{"compound": "Ga2In2Se3Te", "space_group": "P3m1, trigonal", "system": "biaxial ε_∥ = -1.6%, (0001) plane", "method": "PBE0@PBE", "calculated minimum direct band gap [eV]": 1.913}
{"compound": "Al2N6Sc3Y", "space_group": "C2, monoclinic", "method": "LDA (VWN)", "calculated minimum direct band gap [eV]": 1.283}
{"compound": "GeSi3O8", "space_group": "P-4", "system": "+2.4% biaxial strain in the (001) plane", "method": "DFT (PBE)", "calculated minimum direct band gap [eV]": 5.548}
{"compound": "T2-Al2C2Mg", "space_group": "P-3m1, trigonal", "system": "biaxial ε_∥ = +2.4%, (0001) plane", "method": "HSE06@PBE", "calculated minimum direct band gap [eV]": 3.673}
{"compound": "GaIn2P3", "space_group": "Cmc2_1, orthorhombic", "method": "PBE0@PBE", "calculated minimum direct band gap [eV]": 2.230}
{"compound": "ordered In0.5Ga0.5P", "space_group": "P3m1, trigonal", "measured": "In0.5Ga0.5P (alloy, F-43m): band gap 1.9 eV (298 K, direct, random alloy (disordered Ga/In))", "method": "PBEsol+D3(BJ)", "calculated minimum direct band gap [eV]": 0.722}
{"compound": "ordered MoS1.5Se0.5", "system": "free-standing 2D crystal", "method": "PBE0@PBE", "calculated minimum direct band gap [eV]": 2.886}
{"compound": "3R-MoSe2", "space_group": "R3m, rhombohedral", "measured": "MoSe2 (P63/mmc): smallest direct gap 1.54 eV (spectroscopic ellipsometry)", "method": "r2SCAN0", "calculated minimum direct band gap [eV]": 2.718}
{"compound": "Al5As5InP", "space_group": "Cm, monoclinic", "method": "HSE06@PBE", "calculated minimum direct band gap [eV]": 2.191}
{"compound": "SrMgHfTiO6", "space_group": "F-43m", "system": "at 8 GPa", "method": "GLLB-SC", "calculated minimum direct band gap [eV]": 5.229}
{"compound": "BaHfN2", "space_group": "R3m", "measured": "BaHfN2 (P4/nmm): smallest direct gap 2.18 eV (298 K, diffuse reflectance)", "method": "HSE06@PBE", "calculated minimum direct band gap [eV]": 3.360}
{"compound": "stishovite (SiO2)", "space_group": "P42/mnm", "measured": "optical gap 8.75 eV (single crystal, 290 K, optical absorption threshold)", "method": "DFT (PBEsol)", "calculated minimum direct band gap [eV]": 5.318}
{"compound": "ordered AlAs0.25Sb0.75", "space_group": "Amm2, orthorhombic", "method": "PBE0", "calculated minimum direct band gap [eV]": 1.833}
{"compound": "ordered In0.75Al0.25P", "space_group": "Amm2, orthorhombic", "measured": "In0.75Al0.25P (alloy, P63mc): band gap 2.05 eV (nanostructure, 300 K, cathodoluminescence)", "method": "HSE06+D3(BJ)", "calculated minimum direct band gap [eV]": 1.785}
{"compound": "O3PbTi", "space_group": "Amm2, orthorhombic", "method": "GW (G0W0@PBE)", "calculated minimum direct band gap [eV]": 3.816}
{"compound": "AlGaP2Se8", "space_group": "C2, monoclinic", "method": "PBEsol0", "calculated minimum direct band gap [eV]": 2.996}
{"compound": "Ga2SeS", "space_group": "P-6m2", "system": "-0.8% uniaxial strain along [11-20]", "method": "optB88-vdW", "calculated minimum direct band gap [eV]": 0.916}
{"compound": "cubic AlP", "system": "biaxial ε_∥ = -0.8%, (111) plane", "measured": "unstrained AlP (cubic, F-43m): smallest direct gap 3.6 eV (4.2 K, at Γ point)", "method": "DFT (PBEsol)", "calculated minimum direct band gap [eV]": 3.166}
{"compound": "Hf2O8SiZr", "space_group": "P-4m2, tetragonal", "system": "under an applied pressure of 1.5 GPa", "method": "r2SCANh", "calculated minimum direct band gap [eV]": 3.090}
{"compound": "ordered AlSe0.5S0.5", "space_group": "R3m, rhombohedral", "method": "rSCAN", "calculated minimum direct band gap [eV]": 2.816}
{"compound": "In2TeSe", "space_group": "R3m", "method": "rSCAN", "calculated minimum direct band gap [eV]": 0.527}
{"compound": "AsHgNaS3", "space_group": "Cc, monoclinic", "method": "PBE0@PBE", "calculated minimum direct band gap [eV]": 3.406}
{"compound": "InSe", "space_group": "R3m, rhombohedral", "measured": "smallest direct gap 1.35 eV (rhombohedral)", "method": "r2SCAN+D3(BJ)", "calculated minimum direct band gap [eV]": 0.823}
{"compound": "CdZnS2", "space_group": "P3m1", "system": "+1.5% biaxial strain in the (0001) plane", "method": "DFT (PBEsol)", "calculated minimum direct band gap [eV]": 1.134}